First-principles data

formula & space group & system & theory & computed smallest direct gap [eV] & experiment \\
\hline
cubic ThO2 & - & on the r2SCAN structure & G0W0@PBE & 7.08 & band gap = 5.4 eV (fluorite (cubic), single crystal, spectroscopic ellipsometry) \\
Pb2NbO2(SeO3)2Cl & P21 & on the r2SCAN structure & G0W0@PBE & 4.39 & - \\